compound	space group	case	functional	remark	result	observed
SbVS4	P-6m2	without spin polarization	r²SCAN	-	calculated bandgap 0.0 eV	-
Li2MnTi3O8	R-3m	-	PBE+U	-	total magnetic moment per atom 0.0 Bohr magnetons per atom	-
Ru3HgC	Pm-3m	-	GGA-PBE	-	lowest zone-center optical phonon frequency (negative if imaginary) 76.27 cm^-1	-
Ni3GaN	Pm-3m	-	r²SCAN	-	DOS within ~0.2 eV of EF 0.319 states/eV per atom	-
gallium(III) antimonide-I	-	-	PW91	-	mean atomic volume 30 A^3/atom	-
Pb2Si4CGe5	P3m1	fixed Sn2Si4CGe5 cell	r²SCAN	-	DOS within ~0.4 eV of EF 0.155 states/eV per atom	-
fluorite titania	Fm-3m	pressure: 6 GPa	GGA-PBE	-	calculated Eg^dir 1.851 eV	TiO2 (anatase, I41/amd) at ambient pressure: smallest direct gap 3.98 eV (experiment quoted from earlier work)
LaPb2TaO6	Fm-3m	-	SevenNet-0 (machine-learned potential)	-	lowest zone-center optical phonon frequency (negative if imaginary) -209.7 cm^-1	-
HfZrO4 (hafnium zirconate)	I41/a	+1% isotropic strain within the (001) plane	TPSS	doubtful	hole conductivity effective mass (directional harmonic mean) 1.484 m₀	-
MoSSe	-	2D sheet, +1.6% in-plane uniaxial strain perpendicular to the shortest lattice vector, other dimensions fixed	LDA	doubtful	CBM depth below vacuum 4.6 eV	-
Na3TaNb2O9	Amm2	-	LDA	doubtful	hole conductivity effective mass (directional harmonic mean) 1.552 m₀	-
AlSb	F-43m	-	SevenNet-0 (machine-learned potential)	-	formation energy per atom -0.2 eV per atom	formation enthalpy -50.2 kJ/mol (zincblende, 300 K)